{"compound": "CaBr2·6H2O", "space_group": "P321", "method": "r2SCAN+rVV10", "average volume per atom [Å³ per atom]": 10.4, "lab value": "volume = 11.04 Å³/atom (diffraction)"}
{"compound": "BaCaAgBi intermetallic", "space_group": "F-43m", "method": "r2SCAN+rVV10", "computed band gap [eV]": 0.14}
{"compound": "InGa3N4", "space_group": "Cm", "method": "r2SCAN with spin–orbit coupling", "ni at 900 K [cm⁻³]": 7e+15}
{"compound": "potassium samarium selenide KSmSe2", "space_group": "R-3m", "system": "at 300 K", "method": "r2SCAN+rVV10", "100 × F_cubic/F_harmonic at classical thermal displacements": 21, "percentage of the inverse lifetime of heat-carrying phonons due to four-phonon collisions": 11, "coherence contribution to lattice thermal conductivity in percent": 2}